formula	symmetry	case	method	result	experiment
orthorhombic MgGeN2	Pna21	Co substituting for Ge, 1 in 8	HSE06	calculated widest gap near the Fermi level 2.378 eV; calculated gap between filled and empty levels 2.378 eV; net spin moment of the cell 5 μB; largest spin moment on one atom 3.068 μB	MgGeN2 (Pna21): band gap = 4.28 eV (film, optical transmittance)
Co$_{2}$Fe$_{2}$Ge(0001)	R$\bar{3}$m, rhombohedral	t$_{film}$ = 12.4 Å	PBEsol	magnetic moment 1.51 μB per atom	-
SnIn$_{3}$	Pm$\bar{3}$m, cubic	neutral antisite Sn on the In sublattice, In-rich limit, 32-atom supercell	PET-MAD-S 1.6 (machine-learned potential)	formation energy -0.01 eV	-
Cr3Ge	Pm-3n	Pd substituting for Ge, 12.5% Pd	PBEsol	density of states within about 0.4 eV of the Fermi level 0.761 states/eV per atom	-